DFT results

| Formula | Space group | System | Theory | Result | observed |
|---|---|---|---|---|---|
| cassiterite (SnO2) | - | +0.8% [110] uniaxial strain | BEEF-vdW | calculated min. direct gap 0.602 eV | unstrained SnO2 (P42/mnm): band gap 3.5 eV (approximate) |
| In2Si2O7 | C2/m, monoclinic | -1.6% [010] uniaxial strain | GW (G0W0@r²SCAN) | calculated min. direct gap 5.414 eV | - |
| Na2LaBiTeS3 | Pm, monoclinic | +1% [001] uniaxial strain | evGW@r²SCAN | calculated min. direct gap 3.310 eV | - |
| BaCaAg2P2 | P-3m1 | - | HSE06 hybrid DFT | calculated min. direct gap 1.062 eV | - |
| AgBC4N4 | P-43m, cubic | under uniaxial strain of +2.25% in the [111] direction, other dimensions fixed | RS-DDH | calculated min. direct gap 8.339 eV | - |
| Ca4H6BrCl | C2/m | - | HSE06 hybrid DFT | calculated min. direct gap 2.779 eV | - |
| ordered Sc0.75Al0.25N | Cmmm, orthorhombic | - | HSE06 hybrid DFT | calculated min. direct gap 1.329 eV | - |
| LaCuOS | P4/nmm, tetragonal | at p = 5 GPa | HSE06 hybrid DFT | calculated min. direct gap 2.812 eV | LaCuOS (ZrCuSiAs type, P4/nmm) at ambient pressure: band gap 3.1 eV |
| BeHg3S4 | I-42m, tetragonal | biaxially strained by +1% in the (001) plane | HISS | calculated min. direct gap 1.860 eV; E_strain 1.053 meV/atom; average in-plane stress (tensile positive) 0.765 GPa | - |
| CoAs2 | P21/c | -1% uniaxial strain along [010] | GGA-PBEsol | calculated min. direct gap 0.269 eV | unstrained CoAs2 (P21/c): band gap 0.35 eV (thermal gap, approximate) |
| CdZn3Se4 | Pm | - | evGW@r²SCAN | calculated min. direct gap 2.511 eV | CdZn3Se4 (alloy, F-43m): band gap 2.46 eV (film, 15 K, photoluminescence) |
| GaAl5P5As | Cm, monoclinic | - | HSE06 hybrid DFT | calculated min. direct gap 2.526 eV | - |
| SnGeSi2O8 | Cmmm, orthorhombic | - | HSEsol | calculated min. direct gap 4.574 eV | - |
| InAl3BP5 | R3m, rhombohedral | in the InAl3BAs5 lattice | HSE12 | calculated min. direct gap 1.178 eV | - |
| BaSb2O4 | R-3m | - | GW (G0W0@r²SCAN) | calculated min. direct gap 3.570 eV | - |
| Zn2HfO4 | C2/m, monoclinic | - | GGA-PBEsol | calculated min. direct gap 2.735 eV | - |
| Ba3Sc2WO9 | P-3m1 | - | HISS+SOC | calculated min. direct gap 4.496 eV | - |
| GaScIn2N4 | Cm, monoclinic | biaxially strained by -2% in the (100) plane | MS-B86bl | calculated min. direct gap 1.857 eV | - |
| ordered Hf0.5Zr0.5O2 | I-4m2, tetragonal | biaxially strained by -0.75% in the (001) plane | HSE06 hybrid DFT | calculated min. direct gap 6.035 eV | - |
| SrCuYSe3 | P2_1/m, monoclinic | in the SrCuBiSe3 lattice | WC | calculated min. direct gap 0.698 eV | - |
| CdAs2 | I4_122, tetragonal | - | HSE06 hybrid DFT | calculated min. direct gap 1.496 eV | - |
| ZnO | - | biaxially strained by -1.5% in the (10-10) plane | DD-r²SCANH | calculated min. direct gap 3.364 eV | unstrained ZnO (hexagonal, P63mc): band gap 3.35 eV |
| ThSe2Cl2 | C2/m | +3% biaxial strain in the (001) plane | optB86b-vdW | calculated min. direct gap 1.054 eV | - |
| Ga2TaAsO8 | Cmmm, orthorhombic | - | HSE06 hybrid DFT | calculated min. direct gap 3.012 eV | - |